Simulation summary

Formula	Space group	System	Method	Remark	V/N [Å³ per atom]	measured
hexagonal YAgO2	No. 194	-	BEEF-vdW	-	17.1	-
monoclinic MoWIr2Co4	No. 8	2/2 superlattice	MACE-MPA-0 (machine-learned potential)	-	12.8	-
Nb2Al3Pt3	Pmmn	2 + 2 superlattice	PET-MAD-S 1.6 (machine-learned potential)	-	15.6	-
tetragonal SnGeSe4	No. 82	3/3 superlattice	PBEsol	-	28.7	-
orthorhombic Ge2SnPbC2	No. 25	2/2 superlattice	PBEsol	doubtful: the cells may differ in a second way, such as a distortion that only some of them made, so their differences needn't come from the stated change	19.5	-
tetragonal Pd2Pt2NiCu3	No. 123	2/2 superlattice	EAM (force field)	-	13.0	-
orthorhombic OsRuN4	No. 31	2/2 superlattice	PET-OMat-S (machine-learned potential)	-	9.2	-
Pb2CdSnSe2S2	P2/m	2 + 2 superlattice	MACE-MPA-0 (machine-learned potential)	-	26.3	-
tetragonal BaPbTi2O6	No. 99	2/2 superlattice	MS2	doubtful	12.4	-
orthorhombic Ti3Si	No. 59	-	MS-PBEl	-	15.6	-
Mn2Fe4SiGe	P4/mmm	1 + 1 superlattice	PET-OMat-S (machine-learned potential)	-	11.9	-
orthorhombic rhodium germanide	-	-	PET-MAD-S 1.6 (machine-learned potential)	-	15.3	volume = 15.01 Å³/atom (diffraction)
MnCoSi	P63/mmc	-	MACE-MPA-0 (machine-learned potential)	-	11.4	MnCoSi (Pnma): volume = 12.27 Å³/atom (diffraction)
monoclinic ZrTa2NiSi4	No. 6	-	r2SCAN	-	15.6	-
tetragonal Th2CuAgAs2O2	No. 115	-	r2SCAN	-	17.5	-
trigonal ZrScAl	No. 156	4/4 superlattice	MACE-MPA-0 (machine-learned potential)	-	20.8	-